First-principles data

1. Au8S (space group Immm), started as Imm2: PET-OMAD-S (machine-learned potential) E − E(Immm) 0.000 meV/atom
2. ordered Ge0.25Si0.75 (space group P2_1/m): r2SCAN calculated bandgap 0.5 eV
3. GdRh3B (space group Pm-3m), -2.4% uniaxial strain along [001]: MACE-MPA-0 (machine-learned potential) strain energy E_s 6.397 meV/atom, applied uniaxial stress (σ > 0 for tension) -5.754 GPa
4. A15 Mo3Ir, +1.5% (110) biaxial strain, out-of-plane dimension fixed: PET-OMat-S (machine-learned potential) strain energy E_s 12.03 meV/atom, mean biaxial stress (tension positive) 8.032 GPa
5. Al1 Mo2 N4 W1 (space group Cm), under biaxial strain of +1.5% in the (001) plane: PBE mean atomic volume 13 A^3/atom
6. Pd (space group Im-3m): r2SCAN mean atomic volume 15 A^3/atom; vs experimental value: Pd (Fm-3m): volume 14.75 Å³/atom (diffraction)
7. Ca1 Ga2 Se4 (space group I-4): PBEsol calculated direct gap E_g,dir 2.143 eV
8. Hf1 O5 W1 (space group I4mm), at 8 GPa: PBEsol mean atomic volume 18 A^3/atom